With PBEsol, we obtain for gallium incorporated on the germanium sublattice (Ga_Ge) in SrCd2Ge2 (space group I4/mmm, tetragonal) (1 in 10) a substitution energy of -0.24 eV.

Calculations on CaScPt2Al (space group I-4m2) with PBEsol yield an energy of formation of -1.00 eV per atom.

With HSE06, we obtain for the (0 0 1) facet of RuPt2 (space group I4/mmm, tetragonal) (17.5 Å film) (remark: doubtful: it includes the strain energy of another functional's geometry) a surface energy of 1.87 J/m².

Calculations on Ti2Pt2AlSb (space group I-42d, tetragonal) with vdW-DF2 yield a calculated band gap of 0.77 eV.

Calculations on the (0 0 1) facet of scheelite LiYF4 (13.3 Å film) with r²SCAN+SOC yield a surface energy of 0.83 J/m².

Calculations on BaScAs (space group P4/nmm, tetragonal) with r²SCAN+SOC (remark: doubtful: it includes the strain energy of another functional's geometry) yield an energy of formation of -1.11 eV per atom.

With PBEsol, we obtain for gallium incorporated on the germanium sublattice (Ga_Ge) in orthorhombic CaGeO3 perovskite (1 in 8) a substitution energy of 1.35 eV.

With r2SCAN, we obtain for Si substituting for N (site 2 of 6) in In2GaAl3N6 (space group Pm) (16.7% Si) (remark: doubtful) a net spin moment of the cell of 0.250 μB and a largest spin moment on one atom of 0.101 μB.

With AM05, we obtain for platinum incorporated on the palladium sublattice (Pt_Pd) (10-fold site) in Pd2GeSi (space group P4mm, tetragonal) (1 in 16) (remark: doubtful: it includes the strain energy of another functional's geometry) a substitution energy of -0.01 eV.

With r2SCAN, we obtain for RuPt (space group R-3m, rhombohedral) an energy of formation of 0.09 eV per atom.

With WC, we obtain for the (1 0 0) facet of MgAg3ZnGa (space group P2_1/m, monoclinic) (14.8 Å film) (remark: doubtful) a density of states within about 0.2 eV of the Fermi level of 0.359 states/eV per atom.

With BEEF-vdW, we obtain for lutetium incorporated on the yttrium sublattice (Lu_Y) (6-fold site) in Y3RuO7 (space group C222_1, orthorhombic) (1 in 12) (remark: not the ground state; doubtful: it includes the strain energy of another functional's geometry) a substitution energy of 0.38 eV.

With r²SCAN+SOC, we obtain for the (001) surface of Nb4O5 (space group P42/nmc) (7.2 Å film) (remark: doubtful: it includes the strain energy of another functional's geometry) a surface energy of 2.14 J/m².

Calculations on the (1 1 0) facet of Ti2CrCo (space group P4/mmm, tetragonal) (8.4 Å film) with MACE-MPA-0 (machine-learned potential) yield a surface energy of 2.00 J/m².

Calculations on Ba substituting for Rb in Rb2VF4 (space group I4/mmm) (1 in 8) with HSE06 yield a calculated widest gap near the Fermi level of 2.850 eV and a calculated gap between filled and empty levels of 0.000 eV.

With PBEsol, we obtain for the (10-10) facet of RuCu2Al6 (space group P-3m1, trigonal) (10.5 Å film) a work function of 4.44 eV.

Calculations on a neutral sulfur antisite on the selenium site (S_Se) (site 7 of 7) in Zn8SSe7 (space group R3m, rhombohedral) (48-atom cell, from the pure elements) with vdW-DF-cx (remark: doubtful: it includes the strain energy of another functional's geometry) yield a defect formation energy of -0.44 eV.

Calculations on P substituting for B in Co2B (space group I4/mcm) (12.5% P) with r2SCAN yield a lattice constant a of 4.962 Å, a lattice constant c of 4.310 Å, a mean distance from the doped site to its 10 nearest neighbours of 2.203 Å and a change in volume per atom of 2.869 %.

With r²SCAN+D3(BJ)-ATM+SOC, we obtain for La2Nb25C27 (space group I4/mmm, tetragonal) (middle pair) (remark: doubtful: it includes the strain energy of another functional's geometry) an interaction energy of the pair (negative for attraction) of 0.686 eV.

With HSE06, we obtain for the (1 0 1) facet of CdCoOS (space group P4/nmm, tetragonal) (10.2 Å film) an ionization potential of 5.82 eV.

With r2SCAN, we obtain for BaSrRu2O6 (space group Imm2, orthorhombic) a net moment of 0.40 μB per atom.

Calculations on tellurium incorporated on the sulfur sublattice (Te_S) (site 4 of 6) in ZrSn4S6Se4 (space group P3m1, trigonal) (1 in 18) with r²SCAN+rVV10 (remark: doubtful: it includes the strain energy of another functional's geometry) yield a substitution energy of 0.83 eV.

Calculations on Nb2Sn4S6Se5Cl (space group P3m1, trigonal) (far pair) with rVV10 (remark: doubtful: the average over energy may be far from the value at the Fermi level itself, and can even change the other way) yield a density of states within about 0.4 eV of the Fermi level of 0.220 states/eV per atom.

Calculations on manganese incorporated on the cadmium sublattice (Mn_Cd) in hexagonal CdTe (1 in 18) with PBEsol+DMFT yield a largest lasting moment of a d shell in the paramagnet of 4.821 μB and a largest instantaneous moment of a d shell of 4.840 μB.

Calculations on a (001) film of Y2O3 (about 13 Å thick) with v2-sregTM yield an ionization potential of 4.10 eV.

With r2SCAN, we obtain for a neutral K interstitial in CsKSeF6 (space group P312) (27-atom cell) a largest shift of a host atom of 0.500 Å.

Calculations on the (1 0 0) facet of perovskite CdSnO3 (8.4 Å film) with HSE06 yield a calculated smallest direct gap of 2.458 eV. Experiment gives bulk CdSnO3 (Pnma) a band gap of 3.0 eV (powder).

With r2SCAN, we obtain for MgScZr (space group P4/nmm, tetragonal) an energy of formation of -0.04 eV per atom.

With N12, we obtain for a neutral nickel antisite on the niobium site (Ni_Nb) (site 2 of 2) in Nb3Ni5Sb5 (space group C2, monoclinic) (26-atom cell, from the pure elements) (remark: doubtful: it includes the strain energy of another functional's geometry) a defect formation energy of 2.18 eV.

Calculations on a (100) slab of Mo2RuNi (about 8 Å thick ({110} on the underlying tetragonal axes)) with PBEsol yield a density of states within about 0.2 eV of the Fermi level of 0.902 states/eV per atom.

Calculations on Cd3Zn2S3Te2 (space group Cm, monoclinic) with r2SCAN yield a calculated band gap of 1.04 eV.

With LDA (VWN), we obtain for CoPt4Ni4 (space group I4/mmm, tetragonal) a density of states within about 0.4 eV of the Fermi level of 1.518 states/eV per atom, a spin polarisation near the Fermi level of -45.16 % and a largest spin moment on one atom of 1.746 μB.